PET-OMat-S (machine-learned potential) run on In₄PAs₂Sb in No. 160 finished: Voigt–Reuss–Hill shear modulus = 22.36 GPa, aggregate Young's modulus Y (VRH) = 57.60 GPa, elastic stiffness constant C11 = 78.02 GPa, elastic stiffness constant C12 = 29.34 GPa, elastic stiffness constant C13 = 26.73 GPa, elastic stiffness constant C33 = 86.39 GPa
vdW-DF2 run on SrZr3O6 in R32 (remark: doubtful: the gap is so narrow that the bands may be crossed or inverted) finished: theoretical electronic band gap = 0.06 eV
GGA-PBE run on HfPtSi in No. 216 finished: ε∞ (isotropic average) = 15.17, isotropically averaged refractive index n(λ → ∞) = 3.894, birefringence (ne − no) = 0.000
PBEsol+D3 run on ordered HgTe₀.₂₅Se₀.₇₅ in No. 215 (remark: without LO-TO splitting) finished: maximum zone-center phonon frequency (no LO-TO splitting) = 186 cm^-1
PBEsol+SOC run on LiRuGa₂ in No. 225 finished: cell volume per atom = 13.4 Å³/atom [lab value: volume = 14.03 Å³/atom (diffraction)]
PET-OMat-S (machine-learned potential) run on ZnTe in No. 216 finished: cell volume per atom = 29.5 Å³/atom [lab value: volume = 28.08 Å³/atom (diffraction)]
MACE-MPA-0+D3(BJ) (machine-learned potential) run on AgO₄I in No. 121, (001) in-plane biaxial strain of +1% (remark: without LO-TO splitting) finished: maximum zone-center phonon frequency (no LO-TO splitting) = 748 cm^-1
PET-OMat-S (machine-learned potential) run on BaSrCd4Si4 in Cm (remark: without LO-TO splitting) finished: maximum zone-center phonon frequency (no LO-TO splitting) = 281 cm^-1
r²SCAN run on Be₂ZnF₆ in No. 21, (001) in-plane biaxial strain of +2.4% finished: longest Be bond length in the first coordination shell = 1.557 Å, (001) out-of-plane strain = -3.555 %
revPBE run on CsCl-type CuZr, [110] axis strained by +1%, remaining dimensions unchanged finished: theoretical electronic band gap = 0.00 eV
PBE+U run on Na₄V₅O₁₂ in No. 147 finished: largest local magnetic moment (spin contribution) = 1.790 μB
GGA-PBEsol run on MgCdTe2 in P-4m2 finished: lowest q = 0 optical phonon frequency ν_opt (minus sign if imaginary) = 42.58 cm^-1
GW (G0W0@PBE) run on HfSnO₄ in No. 65, (010) in-plane biaxial strain of +0.8% finished: theoretical electronic band gap = 3.85 eV
rSCAN run on In₂AlBi₃ in No. 156, fixed In₂AlSb₃ cell finished: DOS near EF (about ±0.2 eV) = 0.023 states/eV per atom
r²SCAN run on Ti₄Nb₂CN₅ in No. 164, fixed Hf₄Nb₂CN₅ cell finished: average distance from each atom to its closest neighbor = 2.224 Å, ⟨dNN⟩ (Ti site, 6-fold coordination) = 2.251 Å
HSE06@PBE run on ordered Mg₀.₅Cd₀.₅Cl₂, nanosheet, +2% in-plane uniaxial strain perpendicular to the shortest lattice vector, other dimensions fixed finished: theoretical lowest direct band-gap energy E_dir = 5.791 eV
PET-MAD-S 1.6 (machine-learned potential) run on ordered W₀.₆Mo₀.₄N in No. 187 finished: formation enthalpy = -0.30 eV per atom
GGA-PBE run on α-TeVO₄, [100] axis strained by +4.5%, remaining dimensions unchanged finished: average distance from each atom to its closest neighbor = 1.860 Å, minimum first-shell coordination distance d_min of V = 1.707 Å, longest V bond length in the first coordination shell = 2.098 Å
WC run on TiNbN₂ in No. 123, (001) in-plane biaxial strain of -1.6% finished: cell volume per atom = 9.8 Å³/atom
GGA-PBE run on ordered PdGe₀.₅Si₀.₅ in No. 31, (001) in-plane biaxial strain of +0.75% finished: cell volume per atom = 16.1 Å³/atom
GGA-PBEsol run on wurtzite InSb in P63mc finished: lowest q = 0 optical phonon frequency ν_opt (minus sign if imaginary) = 28.51 cm^-1
DFT-LDA run on Nb2S3Se, sheet finished: DOS near EF (about ±0.2 eV) = 0.822 states/eV per atom
r²SCAN run on GaPO4 in Pnma finished: cell volume per atom = 10.5 Å³/atom [lab value: GaPO4 (P3121): volume = 12.60 Å³/atom (173 K, diffraction)]
HSE06@PBE run on Zr₃Si₃N₈ in No. 174, fixed Ge₃Si₃N₈ cell finished: theoretical lowest direct band-gap energy E_dir = 2.114 eV
GGA-PBEsol run on SnSiO₃ in No. 38 finished: average electron effective mass = 0.46 m₀
PET-OMat-S (machine-learned potential) run on YF3 in Pm-3m, started as R32 finished: ΔE relative to Pm3̄m = -0.31 meV atom⁻¹
GGA-PBEsol run on RhPtCuAl in F-43m, at 6 GPa finished: theoretical electronic band gap = 0.00 eV
GGA-PBE run on RhCo3 in Pm-3m finished: cell volume per atom = 11.9 Å³/atom
PBE+U run on Rb₂KNi₃F₉ in No. 123 finished: unit cell dimension a = 4.112 Å, unit-cell parameter c = 12.32 Å
GGA-PBEsol run on ordered Si₀.₅Ge₀.₅ in No. 187 finished: cell volume per atom = 21.4 Å³/atom
LDA+SOC run on moncheite (PtTe₂), [0001] axis strained by +3%, remaining dimensions unchanged finished: DOS near EF (about ±0.2 eV) = 0.467 states/eV per atom, average vF = 5.114 10⁵ m/s
GGA-PBEsol run on MoNi2Sn in Fm-3m finished: cell volume per atom = 13.9 Å³/atom